[DFT (r2SCAN)] orthorhombic Ga2AlPAs2 [Imm2]: average electron effective mass = 0.12 mₑ
[DFT-PBEsol] monoclinic sodium silver gold fluoride Na3Ag2AuF6 [C2/m], +1.6% biaxial strain parallel to (001), zero out-of-plane strain: energy relative to the unstrained structure = 1.470 meV per atom, half-trace of the in-plane stress tensor (compression negative) = 0.942 GPa
[DFT-PBEsol] Mg2Cd2ZnSe5 [Imm2] (remark: doubtful): direction-averaged optical dielectric constant = 6.270, long-wavelength index of refraction (isotropic average) = 2.504
[HSE06@PBE] C54 RuAl2, P = 2 GPa: calculated band gap = 0.53 eV; vs experiment: RuAl2 (Fddd) at ambient pressure: band gap = 0.3 eV (polycrystal, 95% dense, Arrhenius fit of resistivity above 500 K)
[DFT (r2SCAN)] orthorhombic Pt-Zn-Cu-Al compound Pt4ZnCuAl2 [Cmmm]: density of electronic states g(E) within roughly 0.2 eV on either side of the Fermi level = 0.203 states/eV per atom, Voigt–Reuss–Hill shear modulus = 87.07 GPa, VRH Young's modulus = 229.7 GPa, Poisson's ratio (Voigt–Reuss–Hill average) = 0.319, v_L (polycrystal) = 4.787 km/s, transverse elastic wave velocity in the polycrystal = 2.466 km/s
[HSE12s] Sc3AlN4 [Cmmm]: calculated E_g (direct) = 1.504 eV
[SevenNet-0 (machine-learned potential)] triclinic lanthanum yttrium scandium oxide La2YScO6 [P1]: E_f = -3.53 eV per atom
[DFT-PBEsol] monoclinic ordered Al3.5Ga0.5CO4 [Cm]: B_0 = 126 GPa
[DFT (r2SCAN)] tetragonal ordered AgSi0.5Sn0.5 [P4/mmm]: ρ = 7.860 g/cm3, nearest-neighbor distance averaged over all atoms = 2.966 angstrom, cell parameter a = 4.194 angstrom, unit-cell edge length c = 4.354 angstrom, ⟨d_NN⟩ (Si site, 12-fold coordination) = 3.004 angstrom
[DFT-PBEsol] rhombohedral calcium vanadium oxide CaVO3 [R-3c]: E_f = -2.85 eV per atom
[hybrid DFT (HSE06)] monoclinic zinc zirconium oxide Zn2Zr3O8 [C2/m] (remark: without LO-TO splitting): highest-frequency Γ mode without LO–TO splitting = 676 cm⁻¹
[r²SCAN+rVV10] hexagonal indium gallium scandium phosphide InGaScP3 [P63mc]: average electron effective mass = 0.54 mₑ
[SevenNet-l3i5 (machine-learned potential)] tetragonal Mg-La-Sn compound MgLaSn [I4/mmm] (remark: without LO-TO splitting): highest-frequency Γ mode without LO–TO splitting = 194 cm⁻¹
[DFT-PBEsol] monoclinic ordered Ba0.5Sr0.5AgSb0.75As0.25 [Cm] (remark: doubtful: it relaxed to a cell whose proportions differ from the given one's by over 8%): E_f = -0.78 eV per atom
[DFT-PBEsol] orthorhombic hafnium chromium nitride Hf2CrN [Immm] (remark: without LO-TO splitting): highest-frequency Γ mode without LO–TO splitting = 823 cm⁻¹
[r²SCAN+SOC] Na2PbSnCl6 [R3]: E_f = -1.55 eV per atom
[DFT (r2SCAN)] orthorhombic KNaMgSiS4 [I222]: direction-averaged optical dielectric constant = 3.956, long-wavelength index of refraction (isotropic average) = 1.989
[hybrid DFT (HSE06)] orthorhombic Mg-Rh-Zn compound MgRhZn [Amm2], (100) in-plane biaxial strain of +2%: calculated band gap = 0.00 eV
[DFT (r2SCAN)] trigonal In2Al2AsN3 [P3m1]: V/N = 15.8 Å3/atom
[hybrid DFT (HSE06)] orthorhombic In2GaAsBi2 [Imm2], at the lattice parameters of In2GaAsSb2: density of electronic states g(E) within roughly 0.2 eV on either side of the Fermi level = 0.021 states/eV per atom
[DFT-PBEsol] Yb2O2Se [P-3m1]: cell parameter a = 3.713 angstrom, ρ = 9.261 g/cm3, nearest-neighbor distance averaged over all atoms = 2.355 angstrom; vs experiment: a = 3.754 Å (single crystal, 100 K, single-crystal X-ray diffraction)
[rVV10] orthorhombic stannous selenide [Fmm2], P = 2 GPa: density of electronic states g(E) within roughly 0.2 eV on either side of the Fermi level = 0.144 states/eV per atom
[SevenNet-0+D3(BJ) (machine-learned potential)] trigonal AcScSeO6 [P312]: B_0 = 105 GPa
[r²SCAN+D3(BJ)] rhombohedral Sr2TeBr2 [R-3m]: calculated E_g (direct) = 3.745 eV